Computed values

According to r2SCAN+rVV10, In3GaSnSb2Te (#8) has a formation energy per atom of -0.19 eV atom⁻¹.

At the r2SCAN+U level, rock-salt chromium mononitride shows a volume per atom of 9.0 Å³ per atom. Experiment gives CrN (Fm-3m) a volume of 8.92 Å³/atom (diffraction).

According to DFT (r2SCAN), a (010)-oriented Sr2Mn2O5 surface (#55) has a NH3 adsorption energy at a metal or metalloid cation site of -0.79 eV.

According to r2SCAN+rVV10, NiB12S11O54 (P1) (remark: the magnetic order is undecided) has a largest atom-resolved magnetic moment of 0.84 Bohr magnetons, a saturation magnetic polarisation Js of 0.03 T and an energy advantage of parallel spin alignment over the best alternative arrangement of 0.0 meV per magnetic atom.

According to r2SCAN+rVV10, a neutral zinc vacancy (V_Zn) in ZnBeSe2 (#122) has a change in net spin moment caused by a single vacancy of 1.61 Bohr magnetons.

According to r2SCAN+D4, Sb2TeS6 (#12) has a volume per atom of 23.9 Å³ per atom.

According to r2SCAN+rVV10, BaCuTe2 (P4/nmm) has a mass density of 6.24 g/cm^3, a decomposition energy (negative if stable) of 12 meV per atom, a cohesive energy (E_coh) of 3.92 eV atom⁻¹ and a DOS at EF of 0.18 per eV per atom.

According to r2SCAN+U, Li6Mn15O32 (P-1) (remark: the magnetic order is undecided) has a largest atom-resolved magnetic moment of 3.30 Bohr magnetons, a saturation magnetic polarisation Js of 0.38 T, a Fermi-level spin polarization magnitude of 0.00 % and an energy advantage of parallel spin alignment over the best alternative arrangement of -1 meV per magnetic atom.

At the DFT (r2SCAN) level, a (001)-oriented Fe4Co surface (#139) shows a surface energy γ of 2.62 J/m2.

According to DFT (r2SCAN), Hg16Cd15ReO16Se16 (#1) (remark: the magnetic order is undecided) has a magnetic moment per atom of 0.05 μB per atom.

According to DFT-PBEsol, calcite-type gallium borate (#167) has a mass density of 4.96 g/cm^3 and a decomposition energy (negative if stable) of -6 meV per atom.

According to r2SCANh, ZrBe8Sn7As16 (#82) has a mass density of 5.13 g/cm^3 and a decomposition energy (negative if stable) of 51 meV per atom.